At the HSE06 level, huntite-type YAl<sub>3</sub>B<sub>4</sub>O<sub>12</sub> shows a calculated band-gap energy of 7.37 eV. Measurements on it find an optical gap of 7.5 eV (ultraviolet transmission cutoff).
According to HSE06, the rubidium silver gold hydride Rb<sub>2</sub>AgAuH<sub>6</sub> [I4/mmm] has a calculated band-gap energy of 2.85 eV.
At the r²SCAN level, intermetallic Li<sub>6</sub>Ir<sub>7</sub>Al<sub>16</sub> [Fm-3m] shows a calculated band-gap energy of 0.00 eV.
At the PBEsol level, the barium magnesium phosphide Ba<sub>7</sub>Mg<sub>26</sub>P<sub>7</sub> [P4/mmm] shows a calculated band-gap energy of 0.00 eV.
At the an optimally tuned hybrid with spin-orbit coupling level, AlAsCl<sub>6</sub> [P-3] shows a calculated band-gap energy of 6.53 eV.
At the HSE06 level, Rb2AgRhI6 [No. 164] shows a calculated band-gap energy of 1.63 eV.
According to HSE06, the strontium aluminum tungsten oxide Sr<sub>4</sub>Al<sub>6</sub>WO<sub>16</sub> [I-4] has a calculated band-gap energy of 5.22 eV.
According to DD-r²SCANH with spin-orbit coupling, the lithium rhodium oxide LiRhO<sub>2</sub> [Fd-3m] has a calculated band-gap energy of 3.55 eV.
At the HSE06 level, Ra2CdWO6 [Fm-3m] shows a calculated band-gap energy of 4.65 eV.
At the r²SCAN level, the lithium manganese nickel phosphide LiMn<sub>2</sub>Ni<sub>2</sub>P<sub>12</sub> [P2<sub>1</sub>/m] shows a calculated band-gap energy of 0.00 eV.
According to HSE06, Rb2ZrSe3 [Cmcm] has a calculated band-gap energy of 2.06 eV.
At the r²SCAN+rVV10 level, the rubidium silver tantalum selenide RbAg<sub>2</sub>TaSe<sub>4</sub> [Ama2] shows a calculated band-gap energy of 1.98 eV.